DFT results

| crystal | symmetry | system | lab value | functional | remark | result |
|---|---|---|---|---|---|---|
| ordered Cd0.4Zn0.6Se | #119 | +3.6% biaxial strain in the (001) plane, other dimensions held | - | RS-DDH | - | theoretical lowest direct bandgap 1.633 eV |
| LiTaS3 | #62 | +2% biaxial strain in the (010) plane | - | evGW0@r²SCAN | - | theoretical lowest direct bandgap 1.924 eV |
| Mg3OSe2 | #71 | - | - | DD-RSH-CAM | - | theoretical lowest direct bandgap 2.586 eV; median photon energy hν for optical transitions 7.671 eV |
| H-type La2Si2O7 | #2 | +1.5% uniaxial strain along [010] | - | LDA | - | theoretical lowest direct bandgap 4.803 eV |
| ZnGa2GeO6 | #146 | on the lattice of ZnIn2GeO6 | - | r²SCAN | - | theoretical lowest direct bandgap 2.077 eV |
| calcium ferrite-type CaAl2O4 | #62 | - | - | LC-ωPBE | - | theoretical lowest direct bandgap 12.63 eV |
| Mg2AsN3 | #36 | - | - | AM05 | - | theoretical lowest direct bandgap 2.926 eV |
| ordered Sn0.125Si0.875 | #115 | on the lattice of GeSi7 | - | GFN1-xTB (tight binding) | doubtful: the gap is so narrow that the bands may be crossed or inverted | theoretical lowest direct bandgap 0.352 eV |
| Na4MgSi2Se6 | C2 | - | band gap = 2.85 eV (UV-vis-NIR diffuse reflectance) | HSE06 | - | theoretical lowest direct bandgap 3.840 eV |
| Lu2CCl2 | #166 | -1% uniaxial strain along [1-100] | - | r²SCAN | - | theoretical lowest direct bandgap 1.288 eV |
| KAg2AsCl6 | #146 | on the lattice of KAg2SbCl6 | - | LDA | - | theoretical lowest direct bandgap 2.585 eV |
| wurtzite-stannite Cu2ZnGeS4 | Pmn21 | +1.6% uniaxial strain along [010] | unstrained Cu2ZnGeS4 (Pmn21): smallest direct gap = 2.38 eV (300 K, electrolyte electroreflectance) | HSEsol | - | theoretical lowest direct bandgap 1.734 eV |
| perfluoronaphthalene (C10F8) | - | +0.8% uniaxial strain along [010] | - | HISS | - | theoretical lowest direct bandgap 4.274 eV |
| Bi2S3 | P-421c | - | Bi2S3 (Pnma): smallest direct gap = 1.7 eV (electrodeposited film) | sX-LDA | - | theoretical lowest direct bandgap 1.524 eV; median photon energy hν for optical transitions 3.933 eV |
| Cs2ZnSi | #63 | -3% biaxial strain in the (001) plane | - | HSE06 | - | theoretical lowest direct bandgap 1.076 eV; directionally averaged hole effective mass (harmonic mean) 0.578 m₀; energy difference ΔE with respect to the unstrained lattice 5.804 meV/atom; mean biaxial stress (tension positive) -0.852 GPa |
| ordered CuGa0.5Al0.5SSe | #5 | - | - | HSE06 | - | theoretical lowest direct bandgap 2.198 eV |
| gamma-nitrogen (N) | - | - | N2 (Pa-3): optical gap = 8.5 eV (film, 6 K, VUV absorption) | GW (G0W0@HSE06) | - | theoretical lowest direct bandgap 13.93 eV |
| orthorhombic SiS2 | - | -3% biaxial strain in the (010) plane | - | LDA | - | theoretical lowest direct bandgap 3.123 eV |
| scheelite SrWO4 | #88 | +3% shear strain between [001] and [100] | - | evGW0@PBEsol | - | theoretical lowest direct bandgap 7.090 eV |
| C8H6S2 | #14 | +1.5% uniaxial strain along [001], other dimensions held | - | SCC-DFTB+LJ (tight binding) | - | theoretical lowest direct bandgap 2.738 eV |
| Cs2TlCl5 | I4mm | +1.5% uniaxial strain along [110] | - | r²SCAN | - | theoretical lowest direct bandgap 2.777 eV |
| Y2C3N6 | #12 | - | - | RS-DDH | - | theoretical lowest direct bandgap 4.350 eV |
| CaPb2Ti3O9 | #65 | at 4.5 GPa | - | TM | - | theoretical lowest direct bandgap 1.969 eV |
| C4H4GaI3N2 | #2 | -3.6% biaxial strain in the (010) plane, other dimensions held | - | optB86b-vdW | - | theoretical lowest direct bandgap 2.112 eV |
| AuNbN2 | #166 | - | - | TM | doubtful: the gap is so narrow that the bands may be crossed or inverted | theoretical lowest direct bandgap 0.116 eV |
| ordered Cd0.4Mg0.6Te0.1S0.3Se0.6 | #6 | - | - | HSE06 | - | theoretical lowest direct bandgap 2.195 eV |
| 3R-AgInO2 | - | - | smallest direct gap = 3.0 eV (3-layer polytype, powder, diffuse reflectance) | LDA | - | theoretical lowest direct bandgap 1.168 eV |
| Al5NPAs3 | #44 | - | - | HSE06 | - | theoretical lowest direct bandgap 1.765 eV |
| NaRbLa2O4 | P-6m2 | - | - | DSH | - | theoretical lowest direct bandgap 6.624 eV |
| hexachlorobenzene (C6Cl6) | - | - | - | GW (G0W0@r²SCAN) | - | theoretical lowest direct bandgap 6.045 eV |
| α-V2O5 | Pmmn | - | smallest direct gap = 2.3 eV (powder, diffuse reflectance) | HISS | - | theoretical lowest direct bandgap 4.431 eV; directionally averaged hole effective mass (harmonic mean) 2.392 m₀ |
| alpha-TeO2 | #92 | +2% biaxial strain in the (001) plane | unstrained TeO2 (alpha-TeO2 (paratellurite), P41212): smallest direct gap = 3.79 eV (powder, diffuse reflectance spectroscopy) | SCAN+rVV10 | - | theoretical lowest direct bandgap 3.268 eV |